## Cs2RuI6 in No. 225, in the unit cell of Rb2RuI6
MS2 results
net spin moment: 0.22 μB/atom

## TaCo in No. 221, biaxial ε_∥ = -1%, (001) plane
SOGGA results
remark: not the ground state
net spin moment: 0.69 μB/atom

## Ca2OsBiO6 in No. 148, biaxial ε_∥ = -3%, (0001) plane
LDA results
net spin moment: 0.28 μB/atom

## L21 VCo2Sn
HSE06 results
net spin moment: 0.75 μB/atom
measured: saturation moment per atom = 0.3 μB (L2_1)

## SrFe2Se6 in No. 162, P = 1.5 GPa
PBEsol+SOC results
remark: doubtful: the cells may differ in a second way, such as a distortion that only some of them made, so their differences needn't come from the stated change
net spin moment: 0.18 μB/atom

## CoNiCu3 in No. 8, sheared by +1.8% between the [001] and [010] axes
r2SCAN results
net spin moment: 0.48 μB/atom

## NbWFe2Co8 in P-4m2, +2.25% biaxial strain in the (100) plane
PBEsol results
net spin moment: 1.02 μB/atom

## CoTeMoO6 in P21212
r2SCAN results
remark: not the ground state
net spin moment: 0.33 μB/atom

## Mn2Ni3AlS8 in No. 166
PBEsol results
net spin moment: 0.36 μB/atom

## Ni2Pd2Cu in Cmcm
PBEsol results
net spin moment: 0.35 μB/atom

## UPt2In in No. 225
r2SCAN+SOC results
remark: not the ground state
net spin moment: 0.49 μB/atom

## NaMnAsO4 in No. 82, parallel magnetic moments
MS-PBEl results
net spin moment: 0.71 μB/atom

## SFMO in No. 123, P4/mmm-type order, 33% pairs of dissimilar atoms
HSE06 results
net spin moment: 0.46 μB/atom
measured: Sr2FeMoO6 (tetragonal double perovskite, I4/m): saturation moment per atom = 0.326 μB (polycrystal, 5 K, magnetisation curve)

## PdCoPt4 in No. 47
WC results
net spin moment: 0.54 μB/atom

## Hf2TiCrN4 in No. 74
BEEF-vdW results
net spin moment: 0.18 μB/atom

## Ni5LiP in P4/mmm
HSE06 results
remark: doubtful: the cells may be in different spin or electronic states, so their differences needn't come from the stated change
net spin moment: 0.18 μB/atom

## ScFeGe in No. 139, AFM, alternating (001) planes
AM05 results
net spin moment: 0.00 μB/atom

## BaLaMn2S5 in No. 123, P = 2 GPa
PBEsol+SOC results
net spin moment: 0.90 μB/atom

## TaCo2 in No. 227, biaxial ε_∥ = +1.5%, (001) plane
WC results
net spin moment: 0.20 μB/atom

## L10 CoPt
r2SCAN+SOC results
net spin moment: 1.21 μB/atom
measured: net moment = 1.2 μB/atom

## ScVO3 in No. 62, +1% [010] uniaxial strain
HSE06 results
net spin moment: 0.40 μB/atom

## FeZnGe2O6 in No. 146
r2SCAN results
net spin moment: 0.40 μB/atom

## LaCoSn in No. 129
LDA results
net spin moment: 0.16 μB/atom

## double perovskite LiLa2RuO6, +2% [100] uniaxial strain
AM05 results
net spin moment: 0.30 μB/atom

## FeCu3C6N6 in P-31m, -1.5% biaxial strain in the (11-20) plane, other dimensions held
HSE06 results
net spin moment: 0.06 μB/atom

## TiMnPtIn in No. 216
HSE06 results
remark: doubtful
net spin moment: 0.82 μB/atom

## VSnTiS6 in No. 8
rev-vdW-DF2 results
net spin moment: 0.08 μB/atom

## rutile molybdenum dioxide, biaxial ε_∥ = +0.75%, (110) plane
r2SCAN results
net spin moment: 0.67 μB/atom

## Ti3Si in Fm-3m
PBEsol results
net spin moment: 0.34 μB/atom

## MnCoSn2 in No. 191, ↑↑↓
HSE06 results
net spin moment: 0.08 μB/atom

## Co2Sn3 in No. 116
PBEsol results
remark: doubtful
net spin moment: 0.20 μB/atom

## Ce2S2Te in I4/mmm
PBEsol+SOC results
net spin moment: 0.38 μB/atom